Calculated properties

compound, symmetry, case, functional, remark, result, experiment
Ag3PS3, "R3c, No. 161", -, HSE06@PBE, -, calculated minimum direct energy gap 2.590 eV, -
Zr3HfN4, "P-6m2, No. 187", -0.75% biaxial strain in the (0001) plane, PBEsol, -, average volume per atom 12 Å^3/atom, -
PbAgAu4La2, "R-3m, No. 166", -, PBE, -, a-axis lattice constant 5.132 angstrom; unit cell dimension c 25.23 angstrom; mass per unit volume 11.95 g cm⁻³; average nearest-neighbor distance ⟨d_NN⟩ 3.071 angstrom; shortest Ag–neighbor distance in the first coordination shell 3.028 angstrom; longest Ag–neighbour distance in the first coordination sphere 3.112 angstrom, -
TiHfS2Se2, "C2, No. 5", on the lattice of HfSnS2Se2, PW91, -, calculated energy band gap 1.4 eV, -
In2GeSiO7, "Cm, No. 8", -1.5% biaxial strain in the (001) plane, r2SCAN, -, average volume per atom 12 Å^3/atom, -
ZrHf2Se6, -, "2D slab, +1.5% biaxial strain in its plane", PBE, -, average electron effective mass 0.35 m_e, -
GaAgSeTe, "R3m, No. 160", -, r2SCAN+D3(BJ), -, calculated energy band gap 0.0 eV, -
CrNi6Al, P4/mmm, -, MACE-MPA-0 (machine-learned potential), -, compression modulus 184 GPa, -
Mo3TaS6Se2, "Pm, No. 6", +2% biaxial strain in the (001) plane, r2SCAN+rVV10, -, density of states within about 0.4 eV of the Fermi energy 0.229 states/eV per atom, -
Cd4Mg2S3Se3, "P3m1, No. 156", -, PBEsol, -, average volume per atom 26 Å^3/atom, -
zinc-blende CdS, F-43m, -, PBEsol, without LO-TO splitting, highest Γ-point phonon frequency 234 1/cm, "CdS (F-43m): highest zone-centre phonon = 246 cm⁻¹ (film, 4.1 nm, 100 K, in situ resonant Raman)"
γ-GaSe, "R3m, No. 160", -, PBE+D3(BJ), -, heat of formation -0.6 eV atom⁻¹, GaSe (phase not stated): formation enthalpy = -161.2 kJ/mol
AlGa3P4, "R3m, No. 160", at 4.5 GPa, PBE, -, average electron effective mass 0.40 m_e, -
In2Ga2Sr, "Imm2, No. 44", -, PBE+D3(BJ), -, density of states within about 0.2 eV of the Fermi energy 0.308 states/eV per atom, -
TiHf5N6, "P4/mmm, No. 123", +1% uniaxial strain along [100], PBE, -, density of states within about 0.4 eV of the Fermi energy 0.336 states/eV per atom, -
D03 SnNi3, -, -, revPBE, -, average volume per atom 13 Å^3/atom, volume = 13.37 Å³/atom (diffraction)